{"formula": "K2ThC6Sb2", "sg": "P-3m1", "xc": "r2SCAN", "ΔEf [eV atom⁻¹]": -0.33}
{"formula": "KCu8Se2", "sg": "Cmmm", "xc": "r2SCAN", "V/N [Å³ per atom]": 15.7}
{"formula": "SbSeBr", "sg": "Pnma", "xc": "r2SCAN+rVV10 with independent particles and HSE06's gap, where absorption reaches 1 per μm", "remark": "by direct transitions alone, 0.37 eV above the indirect gap", "photon energy at α = 1 × 10⁴ cm⁻¹ [eV]": 2.26}
{"formula": "NaMgAs", "sg": "P4/nmm", "xc": "HSE06", "remark": "without LO-TO splitting", "ω_max(Γ) [cm⁻¹]": 316}
{"formula": "Th3InC", "sg": "Pm-3m", "case": "wavelength: 485, thickness: 10", "xc": "PBEsol", "CIELAB chroma C*ab": 2, "solar absorptance of a flat surface [%]": 37, "luminous transmittance in daylight (10 nm film) [%]": 20, "energy width of the hyperbolic regime [eV]": 0.00, "absolute reflectance anisotropy between polarizations at 485 nm [points]": 0}
{"formula": "TcIr3PtBe3", "sg": "I4/mmm", "xc": "r2SCAN", "V/N [Å³ per atom]": 11.7}
{"formula": "Sr2TiGeO6", "sg": "Fm-3m", "xc": "r2SCAN with independent particles and G0W0's gap", "ion-clamped dielectric constant within the independent-particle approximation (IPA)": 4.16, "constringence": 32.8, "spread in the absorption edge across light polarizations [eV]": 0.00, "optical absorption coefficient α at 230 nm [per μm]": 9.39}
{"formula": "ZrNbTe2", "sg": "P-6m2", "xc": "r2SCAN+rVV10", "net spin moment [μ_B/atom]": 0.00}
{"formula": "YbAlSi", "sg": "Cmcm", "xc": "r2SCAN", "ΔEf [eV atom⁻¹]": -0.54}
{"formula": "SrLa2Ta2N6", "sg": "I4/mmm", "xc": "r2SCAN", "V/N [Å³ per atom]": 15.4}
{"formula": "Li2ZnSi2", "sg": "I41/amd", "xc": "r2SCAN", "maximum phonon frequency ω_max at the Gamma point (no NAC) [cm⁻¹]": 439, "min. optical phonon freq. [cm⁻¹]": 111, "RMS phonon frequency [cm⁻¹]": 287}
{"formula": "LuYRh2", "sg": "Fm-3m", "xc": "r2SCAN with the coupling to phonons", "Sommerfeld constant γ from r2SCAN [mJ/(mol K²)]": 3.89}
{"formula": "cristobalite-type BAsO4", "sg": "I-4", "xc": "a calculation of effective masses (r2SCAN on HSE06's structure, without spin-orbit coupling)", "mh* along the lightest direction [m_0]": 2.59, "hole effective mass in the heaviest direction [m_0]": 3.55, "energy separation between the highest and second-highest valence bands at the VBM k-point [eV]": 0.30, "closest approach in energy of the next band to the lowest conduction band in the vicinity of the CBM [eV]": 3.00, "minimum splitting between the top two valence bands near the VBM [eV]": 0.00}
{"formula": "MgSnO3", "sg": "R3c", "xc": "r2SCAN, averaged at 300 K", "average hole effective mass [m_0]": 2.99}
{"formula": "PtBi2", "sg": "P31m", "xc": "r2SCAN+rVV10, from the optical spectrum", "intraband plasma energy ħω_p [eV]": 3.40}
{"formula": "RbSc2NTe2", "sg": "P4/mmm", "xc": "HSE06", "calculated smallest direct band-gap energy Eg,dir [eV]": 1.21}
{"formula": "RbKO", "sg": "P-62m", "xc": "r2SCAN+rVV10", "V/N [Å³ per atom]": 20.6}
{"formula": "Ti3Mo2Ga3H", "sg": "P63/mcm", "xc": "PBEsol", "mean linear thermal expansion coefficient at room temperature (full QHA, PBEsol) [ppm/°C]": 12.8, "degree of compensation of positive thermal expansion by NTE modes at room temperature, calculated with PBEsol [%]": 0.0}
{"formula": "Na2PtH3", "sg": "P42/mmc", "xc": "PBEsol", "ΔEf [eV atom⁻¹]": -0.34}
{"formula": "TaH", "sg": "P4/mbm", "case": "no spin", "xc": "r2SCAN", "crystal density [g cm⁻³]": 14.78, "density of states at the Fermi level [per eV per atom]": 0.23, "experiment": "TaH (phase not stated): density = 15.1 g/cm³ (given as specific gravity)"}
{"formula": "GeAs2S", "sg": "Pmn21", "xc": "r2SCAN+rVV10, averaged at 300 K", "average hole effective mass [m_0]": 0.44}
{"formula": "Li2O", "sg": "Fm-3m", "xc": "PBEsol", "V/N [Å³ per atom]": 8.0, "experiment": "volume = 8.26 Å³/atom (diffraction)"}
{"formula": "SrMgPd", "sg": "P-62m", "xc": "PBEsol", "resistivity ρ at 300 K [μΩ·cm]": 12.8}
{"formula": "Pd2SBr2", "sg": "I41/amd", "xc": "rev-vdW-DF2", "net spin moment [μ_B/atom]": 0.00}